Simulation summary

Task: estimate the PBE+D3(BJ) result for β-Ge2Hg3K2S8.
Answer: volume 25.8 Å³ per atom
In the lab, it shows a volume of 25.76 Å³/atom (293 K, diffraction).

Task: estimate the PBE result for Al3CoPd2Tb3 (space group Imm2, #44).
Answer: volume 19.8 Å³ per atom

Task: estimate the EAM (force field) result for TaCu (space group R-3m).
Answer: volume 14.3 Å³ per atom

Task: estimate the r2SCAN result for In2Se4Zn (space group I-4, #82).
Answer: volume 27.5 Å³ per atom
In experiments on it, the volume is 26.60 Å³/atom (diffraction).

Q: What does vdW-DF-cx give for Ag2AuSn (space group P3m1, #156)?
A: The volume is 19.3 Å³ per atom.

Q: What does PBE+U give for Na2CoAlF7 (space group Imma)?
A: The volume is 12.5 Å³ per atom.
Experimentally, Na2CoAlF7 (C2/c) has a volume of 12.01 Å³/atom (diffraction).

Task: estimate the PET-OMat-S (machine-learned potential) result for C2CrMnO6 (space group R-3, #148).
Answer: volume 10.6 Å³ per atom

Task: estimate the MEAM (force field) result for L11 PtCu (space group R-3m) (-1% uniaxial strain along [0001]).
Answer: volume 13.8 Å³ per atom

Q: What does PBEsol give for C2GeNb (space group P3m1, #156)?
A: The volume is 12.9 Å³ per atom.

Task: estimate the PET-OMat-S+D3(BJ) (machine-learned potential) result for orthorhombic La2O5Ti.
Answer: volume 15.4 Å³ per atom
In experiments on it, the volume is 15.32 Å³/atom (diffraction).

Q: What does PBE give for CoF4Pd (space group Cmmm, #65) (biaxial ε∥ = +0.5%, (001) plane)?
A: The volume is 13.3 Å³ per atom.

Task: estimate the PBE result for CoFe2Zn (space group P4/mmm, #123).
Answer: volume 12.0 Å³ per atom

Task: estimate the MACE-MPA-0 (machine-learned potential) result for Hf2N5Ta3 (space group R-3m, #166).
Answer: volume 11.2 Å³ per atom

Q: What does GFN1-xTB (tight binding) give for rutile-type O2Ru?
A: The volume is 10.6 Å³ per atom.
When O2Ru (P42/mnm) is measured, the volume is 10.46 Å³/atom (diffraction).

Q: What does PBEsol give for zinc-blende CdTe (space group F-43m) (-3% biaxial strain in the (001) plane)?
A: The volume is 33.5 Å³ per atom.
As measured, unstrained CdTe (F-43m) has a volume of 34.01 Å³/atom (diffraction).

Q: What does SCAN give for MoNSiV (space group R3m, #160) (1.5 GPa)?
A: The volume is 11.5 Å³ per atom.

Task: estimate the LDA result for C2N3Ti5 (space group R-3m, #166) (biaxial ε∥ = -1%, (0001) plane).
Answer: volume 9.2 Å³ per atom

Task: estimate the PBE result for NbP2V (space group Imm2, #44) (biaxial ε∥ = -1.5%, (001) plane).
Answer: volume 14.5 Å³ per atom

Q: What does PBEsol+D3 give for ClCsO3 (space group P2_1/m, #11)?
A: The volume is 19.7 Å³ per atom.
Experimentally, ClCsO3 (R3m) has a volume of 19.67 Å³/atom (298 K, diffraction).

Q: What does PBEsol give for Ni2Si (space group Pnma)?
A: The volume is 10.6 Å³ per atom.
In experiments on it, the volume is 10.92 Å³/atom (diffraction).

Task: estimate the PET-OMat-S (machine-learned potential) result for ordered Cd0.5Zn0.5S (space group P3m1, #156) (biaxial ε∥ = -1.2%, (10-10) plane).
Answer: volume 22.8 Å³ per atom

Q: What does rev-vdW-DF2 give for C2Ge3 (space group Imm2, #44) (16 GPa)?
A: The volume is 12.5 Å³ per atom.

Task: estimate the PET-OMat-S (machine-learned potential) result for LiNiO2 (space group P4/mmm, #123).
Answer: volume 8.5 Å³ per atom

Task: estimate the MACE-MPA-0+D3(BJ) (machine-learned potential) result for GeSiO4 (space group Cmmm) (-1% uniaxial strain along [100]).
Answer: volume 8.7 Å³ per atom